Within SevenNet-l3i5 (machine-learned potential), Ba2GaSbO6 (space group P4/mmm) is found to have a volume per atom of 14 Å³ per atom. tetragonal InNaS (indium sodium sulfide) (space group P4/mmm, no. 123) was studied in SevenNet-0 (machine-learned potential) (remark: without LO-TO splitting), where its highest Γ-point phonon frequency equals 171 cm^-1. Within LDA, orthorhombic TiTa2Si6 (titanium tantalum silicide) (space group C222, no. 21) is found to have a ΔE_f of -0.6 eV/atom. tetragonal In2GaAs3 (indium gallium arsenide) (space group I-4m2, no. 119) was studied in GGA-PBEsol, where its modulus of rigidity (Hill average) equals 30.05 GPa, its Hill-averaged Young's modulus equals 77.11 GPa, its stiffness matrix element C11 equals 104.2 GPa, its stiffness matrix element C12 equals 26.70 GPa, its stiffness matrix element C13 equals 45.89 GPa and its stiffness matrix element C33 equals 87.35 GPa. Within GGA-PBEsol, monoclinic NbVO5 (niobium vanadium oxide) (space group Cm, no. 8) (under biaxial strain of -3.6% in the (001) plane, other dimensions fixed) (remark: doubtful) is found to have a hole eff. mass (directional harmonic avg.) of 1.966 mₑ. Within r²SCAN, orthorhombic ordered Sn0.5Ge0.5 (space group Pmna, no. 53) (+0.5% equibiaxial strain in (001)) is found to have a maximum first-shell bond length around tin of 2.829 Å and an out-of-plane strain normal to (001) of -0.426 %. monoclinic Bi4Te3SSe2 (space group Pm, no. 6) was studied in PBE+D3(BJ), where its cell parameter a equals 7.359 Å, its unit-cell edge length b equals 4.249 Å, its c equals 10.06 Å, its ρ equals 7.677 g cm⁻³, its mean NN distance equals 2.917 Å and its β (conventional cell) equals 104.3 °. Within PET-MAD-S 1.6 (machine-learned potential), rhombohedral B2NP (space group R3m, no. 160) (under biaxial strain of +1.6% in the (11-20) plane, other dimensions fixed) (remark: without LO-TO splitting) is found to have a highest Γ-point phonon frequency of 973 cm^-1. When unstrained ZrO2 (Pca21) is measured, the volume is 11.28 Å³/atom (diffraction). Within rigid-ion Morse (force field), orthorhombic zirconium dioxide (space group Pca2_1, no. 29) (under uniaxial strain of +2.4% in the [001] direction) is found to have a volume per atom of 12 Å³ per atom. In experiments on Fe (Im-3m), the saturation moment per atom is 2.22 μB (bulk). Within PW91, bcc Fe (space group Im-3m) is found to have a magnetization M of 2.1 Bohr magnetons per atom. Within PET-OMat-S (machine-learned potential), orthorhombic ordered In0.5Ga0.5Sb (space group C222, no. 21) is found to have a compression modulus of 48 GPa. Within GGA-PBEsol, C15 CaAl2 (space group Fd-3m) is found to have a near-Fermi-level density of states (DOS, window half-width ≈ 0.2 eV) of 0.455 states/eV per atom. Within r²SCAN, monoclinic ZnMg2CdS3Se (space group Cm, no. 8) (+2.4% equibiaxial strain in (001)) is found to have a volume per atom of 24 Å³ per atom. Within optB88-vdW, TiMoN2 (space group Cc) (+1.5% biaxial strain in the (100) plane) is found to have a near-Fermi-level density of states (DOS, window half-width ≈ 0.4 eV) of 0.391 states/eV per atom. Within SevenNet-l3i5+D3(BJ) (machine-learned potential), tetragonal ScBiO4 (scandium bismuth oxide) (space group I-4, no. 82) is found to have a volume per atom of 28 Å³ per atom. Within LDA, rhombohedral Y3InGaN5 (yttrium indium gallium nitride) (space group R3m, no. 160) is found to have an electron effective mass m* of 0.42 mₑ. cubic NiAsSe (space group P2_13, no. 198) was studied in LDA, where its near-Fermi-level density of states (DOS, window half-width ≈ 0.4 eV) equals 0.494 states/eV per atom. Within GGA-PBEsol, monoclinic GaAlSc2Mg2O8 (space group Pm, no. 6) is found to have a ΔE_f of -3.0 eV/atom. CaMgTa2N4 (space group I-4m2) (-0.75% biaxial strain in the (001) plane) was studied in GGA-PBE, where its out-of-plane strain normal to (001) equals 0.326 %. Fe2Ni (space group I4/mmm) was studied in r²SCAN, where its magnetization M equals 2.1 Bohr magnetons per atom. trigonal ordered Ge0.125Si0.875C (space group P3m1, no. 156) was studied in SevenNet-0 (machine-learned potential), where its stiffness matrix element C44 equals 104.7 GPa, its Voigt-Reuss-Hill Poisson ratio ν_VRH equals 0.253, its estimated Vickers hardness (empirical correlation) equals 18.08 GPa, its polycrystalline longitudinal elastic wave velocity v_l equals 10.11 km s⁻¹, its S-wave velocity of the polycrystalline material equals 5.817 km s⁻¹ and its Θ_D (elastic) equals 872.4 K. orthorhombic Ta2CSi (space group Pmm2, no. 25) was studied in GGA-PBE, where its ρ equals 11.43 g cm⁻³, its mean NN distance equals 2.365 Å, its cell parameter a equals 2.912 Å, its unit-cell edge length b equals 3.075 Å, its c equals 6.520 Å and its avg. 1NN shell distance (Ta site) equals 2.248 Å. ScFeGe (space group P-62m) was studied in AM05, where its magnetization M equals 0.6 Bohr magnetons per atom. Within HSE06@PBE, Rb2GeF6 (space group P-3m1) is found to have a computed E_g^dir of 8.092 eV.